Simulation summary

PET-MAD-S 1.6 (machine-learned potential) gives orthorhombic intermetallic LuNiIn2 (space group Cmcm) ((001) plane strained biaxially by +1.2%) an average volume per atom of 19.8 Å³ per atom.

r²SCAN+D3(BJ) gives beta-KrF2 an average volume per atom of 19.5 Å³ per atom.

PBEsol gives orthorhombic HgMg2SeTe2 (space group C222) an average volume per atom of 27.8 Å³ per atom.

PET-OMAD-S (machine-learned potential) gives Zr3TiSe4 (space group Fdd2) (-1.6% biaxial strain in the (100) plane) an average volume per atom of 18.4 Å³ per atom.

LDA gives monoclinic CdClI (space group P21/m) (remark: doubtful: it relaxed to a cell whose proportions differ from the given one's by over 8%) an average volume per atom of 27.6 Å³ per atom.

PBEsol gives tetragonal zirconium selenide (Zr5Se4) (space group I4/m) an average volume per atom of 21.4 Å³ per atom.

WC predicts that Hg3Ag (space group Pmm2) (remark: doubtful: it relaxed to a cell whose proportions differ from the given one's by over 8%) has an average volume per atom of 19.0 Å³ per atom.

PBEsol gives monoclinic Ga3BP2Sb2 (space group Cm) (remark: doubtful: it relaxed to a cell whose proportions differ from the given one's by over 8%) an average volume per atom of 21.5 Å³ per atom.

r2SCAN gives cubic strontium hafnium lead oxide (SrHfPb2O6) (space group F-43m) an average volume per atom of 14.5 Å³ per atom.

rigid-ion Morse (force field) predicts that orthorhombic ZrGeO4 (space group Cmmm) has an average volume per atom of 11.1 Å³ per atom. Measurements on ZrGeO4 (I41/a) find a volume of 10.41 Å³/atom (diffraction).

PBEsol predicts that tetragonal vanadium oxide (VO) (space group P4/nmm) has an average volume per atom of 8.7 Å³ per atom. Experiment gives VO (Fm-3m) a volume of 8.74 Å³/atom (diffraction).

r2SCAN gives tetragonal SnCl2F (space group I4/mmm) (at a pressure of 4 GPa) an average volume per atom of 27.1 Å³ per atom.